Simulation summary

compound & symmetry & case & theory & remark & result & observed \\
\hline
CsCuMoS4 & F-43m & - & DFT (PBEsol) & - & mean electron mass 1.08 electron masses & - \\
WGeSi & I4mm & +1% biaxial strain in the (001) plane & revPBE & - & density of states within about 0.2 eV of the Fermi level 0.168 states/eV per atom; mean Fermi velocity 4.614 10⁵ m/s; energy relative to the unstrained cell 3.809 meV/atom; mean in-plane stress, positive in tension 4.125 GPa & - \\
AlCo6P4 & P-6m2 & - & DFT (PBEsol) & - & energy of formation -0.68 eV per atom & - \\
Sn3SeTe2 & P-3m1 & +1.2% biaxial strain in the (0001) plane & DFT (PBE) & - & volume 32.0 Å³ per atom & - \\
Al2GeSiO7 & Cm & - & MACE-MPA-0 (machine-learned potential) & - & shear modulus (Hill average) 79.03 GPa; Young's modulus (Hill average) 203.7 GPa & - \\
Mg$_2$PtPb & P6$_3$/mmc, hexagonal & at 2 gigapascals & WC & - & volume 20.3 Å³ per atom & - \\
GaY$_2$BAs$_4$ & Pm, monoclinic & - & PET-MAD-S 1.6 (machine-learned potential) & - & bulk modulus 73 GPa & - \\
Ag$_6$InSn & P4/mmm, tetragonal & uniaxial strain ε = +2% along [001] & DFT (PBEsol) & - & volume 18.0 Å³ per atom & - \\
γ-CuI & F-43m & at 2 GPa & DFT (PBE) & doubtful & static permittivity 7.6 & CuI (F-43m) at ambient pressure: static permittivity = 6.5 \\
ordered AlIn$_{0.5}$Ga$_{0.5}$O$_3$ & P$\bar{6}$m2, hexagonal & at 6 gigapascals & DFT-LDA & doubtful & hole mass (harmonic mean over directions) 1.671 m_e & - \\
TiMoN$_2$ & P$\bar{3}$m1, trigonal & - & MACE-MPA-0 (machine-learned potential) & - & shear modulus (Hill average) 164.7 GPa; Young's modulus (Hill average) 428.8 GPa; elastic constant C11 578.6 GPa; elastic constant C12 233.1 GPa; elastic constant C13 230.6 GPa; elastic constant C33 709.5 GPa & - \\
Ga3InO6 & Cm & - & HSE06 hybrid DFT & - & calculated smallest direct gap 3.556 eV & In0.5Ga1.5O3 (alloy, monoclinic beta-Ga2O3 type (dominant), C2/m): band gap = 4.55 eV (film) \\